Simulation summary

We ran SCAN on ordered TaNbGe<sub>0.5</sub>Si<sub>0.5</sub> in P4mm (remark: doubtful: it includes the strain energy of another functional's geometry) and found that its heat of formation is -0.36 eV atom⁻¹.

When Cd<sub>3</sub>GeI<sub>8</sub> in R-3m is calculated with r2SCAN+rVV10, the heat of formation is -0.88 eV atom⁻¹.

We ran DFT-PBEsol on Ta<sub>2</sub>PtAl<sub>3</sub> in P3m1 and found that its heat of formation is -0.24 eV atom⁻¹.

We ran MS1 on CaNi<sub>2</sub>Ga in R-3m and found that its heat of formation is -0.36 eV atom⁻¹.

We ran optB88-vdW on ordered LaCuAl<sub>2.5</sub>Ga<sub>0.5</sub> in Amm2 (remark: doubtful: it includes the strain energy of another functional's geometry) and found that its heat of formation is -0.55 eV atom⁻¹.

When ordered KLu<sub>2</sub>Ta<sub>0.5</sub>Nb<sub>0.5</sub>O<sub>6</sub> in Cm is calculated with DFT-HSE06, the heat of formation is -3.13 eV atom⁻¹.

We ran optB88-vdW on ordered Ba<sub>0.5</sub>Ca<sub>0.5</sub>Au<sub>2</sub>Si<sub>2</sub> in Cmmm (remark: doubtful: it includes the strain energy of another functional's geometry) and found that its heat of formation is -0.43 eV atom⁻¹.

When GeBiO<sub>2</sub>I in I4mm is calculated with AM05, the heat of formation is -0.99 eV atom⁻¹.

We ran r2SCAN+rVV10 on TiTaAuC in R3m and found that its heat of formation is -0.65 eV atom⁻¹.

We ran DFT-PBEsol on Al2GaAs3 in R3 and found that its heat of formation is -0.39 eV atom⁻¹.

We ran AM05 on ordered LaPtSb<sub>0.5</sub>P<sub>0.5</sub> in P3m1 and found that its heat of formation is -1.23 eV atom⁻¹.

When Cu<sub>4</sub>ZnSn in F-43m is calculated with DFT (LDA) (remark: doubtful: it includes the strain energy of another functional's geometry), the heat of formation is 0.02 eV atom⁻¹.

We ran DFT-HSE06 on Au<sub>4</sub>Sc in I4/m (remark: doubtful: it includes the strain energy of another functional's geometry) and found that its heat of formation is -0.58 eV atom⁻¹. As measured, it has a formation enthalpy of -286.5 kJ/mol (high-temperature direct synthesis calorimetry).

When NbPt<sub>2</sub> in Cmcm is calculated with DFT-r2SCAN, the heat of formation is -0.75 eV atom⁻¹.

When BaAgAuSe<sub>2</sub> in Cmme is calculated with DFT (LDA) (remark: doubtful: it includes the strain energy of another functional's geometry), the heat of formation is -0.79 eV atom⁻¹.

We ran DFT-PBEsol on CaCdOSe in P6<sub>3</sub>mc and found that its heat of formation is -1.66 eV atom⁻¹.